r2SCAN run on cubic ZrNbMn2 (110) surface [Fm-3m], 4.4 Å film finished: near-Fermi-level density of states (DOS, window half-width ≈ 0.2 eV) = 0.886 states/eV per atom, DOS spin polarization near EF = -9.70 %, maximum local spin moment = 3.167 μB
r2SCAN run on cubic Co3Ga [Fm-3m], substitutional Pd impurity at the Co site (next to 8 Co), 1 in 24 finished: substitution energy E_sub = 0.28 eV
HSE06 run on monoclinic LiLa2NbO6 (010) surface [P21/c], 5.8 Å film finished: electron affinity = 1.41 eV
WC run on C40 TiSi2 [P6222], (0001) surface, 10.9 Å film (remark: doubtful: it includes the strain energy of another functional's geometry) finished: E_surf = 1.98 J m-2
HSE06 run on trigonal Nb6SnS8 [P-3], substitutional Se impurity at the S site (4-fold site), 1 in 24 finished: substitution energy E_sub = 0.43 eV
PBEsol run on tetragonal CaRhAl5 [P4/mmm], substitutional Na impurity at the Ca site, 1 in 4 finished: substitution energy E_sub = 1.58 eV
r2SCAN run on orthorhombic TiSnSi2O8 [Pmmm] finished: density = 5.028 g cm⁻³, mean nearest-neighbour distance = 1.852 Å, unit-cell edge length a = 2.865 Å, b-axis lattice constant = 6.324 Å, lattice constant c = 6.394 Å, mean nearest-neighbour (NN) distance of titanium for a coordination number of 6 = 1.930 Å
rigid-ion Morse (force field) run on orthorhombic strontium metasilicate (SrSiO3) [Pna21] finished: volume per atom = 18.0 Å3/atom; vs measured: SrSiO3 (C2/c): volume 14.92 Å³/atom (293 K, diffraction)